Within SevenNet-0 (machine-learned potential), the (010) surface of Sc2In2AlN5 [Imm2] (4.6 Å film) is found to have a surface formation energy of 0.64 J m⁻². MgCd₂Zn₂Te₅ [R3m] was studied in PET-OMat-S+D3(BJ) (machine-learned potential), where its average volume per atom equals 31.7 Å³ per atom. A neutral W vacancy in WMoO6 [P4mm] (32-atom cell) was studied in PBE, where its average outward displacement of the defect's nearest neighbors equals -0.006 Å and its greatest distance moved by any host atom equals 0.282 Å. Within PBE, C40 NbSi₂ is found to have a calculated density of 5.609 g cm⁻³, an avg. NN distance r_NN of 2.588 Å, an a-axis lattice constant of 4.810 Å, a c lattice constant of 6.607 Å and a mean interatomic distance between niobium and its 10 nearest neighbouring atoms of 2.715 Å. As measured, it has a density of 5.7 g/cm³ (hexagonal, 298 K) and a = 4.791, c = 6.588 Å (CrSi2 type). Within PET-OMAD-S (machine-learned potential), a Pb dopant on a Nb site (PbNb) in TaNbN₂ [Pmma] (1/8 substitution) is found to have a substitutional energy of 6.04 eV. Within SCAN, the (10-10) facet of ZrTa₂C₃ [P-3m1] (t_film = 11.0 Å) is found to have a DOS within ~0.2 eV of E_F of 0.260 states/eV per atom. Within PBEsol, MgScGaO₄ [R3m] is found to have an a-axis lattice constant of 3.299 Å and a c lattice constant of 25.05 Å. Within PET-MAD-S 1.6 (machine-learned potential), a Bi dopant on a S site (BiS) (site 1 of 4) in NbMoS₄ [Cm] (1/24 substitution) (remark: doubtful: it includes the strain energy of another functional's geometry) is found to have a substitutional energy of 2.00 eV. Within PBE, the (1 1 0) facet of Ru₂CoSn [Fm-3m] (t_film = 4.4 Å) is found to have a net magnetic moment μ of 0.72 μB per atom. Within vdW-DF-C09, the (1 1 0) facet of MoGeSi [I4mm] (t_film = 11.5 Å) (remark: doubtful: it includes the strain energy of another functional's geometry) is found to have a surface formation energy of 2.40 J m⁻². Neutral Te on the Bi site (TeBi) (site 1 of 2) in GeBi₄Te₇ [P-3m1] (36 atoms/cell) was studied in rVV10, where its average outward displacement of the defect's nearest neighbors equals -0.023 Å and its greatest distance moved by any host atom equals 0.071 Å. Within r2SCAN+rVV10, L10 FeNi [P4/mmm] is found to have a DOS within ~0.2 eV of E_F of 0.552 states/eV per atom, an average v_F of 5.513 10⁵ m/s, a spin polarization near E_F of -51.85 % and a maximum site-projected spin moment of 2.881 μB. Measurements on Fe0.5Ni0.5 (alloy, Fm-3m) find an ordered moment of 2.54 μB (single crystal, for Fe, 300 K, disordered, neutron scattering). Within PBE, the (001) surface of BaSn [Cmcm] (14.2 Å film) (remark: doubtful) is found to have a DOS within ~0.2 eV of E_F of 0.505 states/eV per atom. The (0 1 0) facet of CsNC [Amm2] (t_film = 11.5 Å) was studied in PBEsol, where its surface formation energy equals 0.13 J m⁻². Within r2SCAN, an In dopant on a Ca site (InCa) in BaCaW₂O₈ [I-4] (1/4 substitution) is found to have an a-axis lattice constant of 5.475 Å, a c lattice constant of 12.00 Å, a mean distance between the dopant and its 8 nearest neighbours of 2.575 Å and a per-atom volume change ΔV/V_0 of 0.240 %. A sheet of In5GaTe6 was studied in AM05, where its ionization potential equals 5.25 eV. Neutral Ta on the Nb site (TaNb) in TaNbC [C2/m] (biaxially strained by +1.5% in the (11-20) plane, supercell of 24 atoms, pure-element chemical potentials) was studied in PBE, where its defect formation energy equals -0.16 eV. A (010)-oriented film of TaNb₃Ru₄ (~12 Å thick, indexed on the ordered crystal's axes, outermost Nb replaced by W) was studied in r2SCAN, where its WF equals 4.85 eV. The (0 1 0) facet of NiCu₅ [C2/m] (t_film = 5.4 Å) was studied in EAM (force field), where its surface formation energy equals 1.59 J m⁻². Within PBE, B₂NP [P3m1] is found to have an average volume per atom of 8.9 Å³ per atom. ZrGeO4 [I-4m2] was studied in SevenNet-0 (machine-learned potential), where its average volume per atom equals 13.0 Å³ per atom. Experimentally, ZrGeO4 (I41/a) has a volume of 10.41 Å³/atom (diffraction). Ga₃Al₂InN₆ [P31m] was studied in WC, where its m_e* equals 0.20 m0. Within PET-MAD-S 1.6 (machine-learned potential), NbMo₂ [P-3m1] is found to have a frequency of the lowest Γ-point optical mode (negative values denote imaginary frequencies) of 86.52 cm⁻¹. A Ge dopant on a P site (GeP) in PAsO₄ [Pnma] (1/8 substitution) was studied in r2SCAN+rVV10, where its net magnetic moment of the simulation cell (spin only) equals 1 μB and its maximum site-projected spin moment equals 0.667 μB.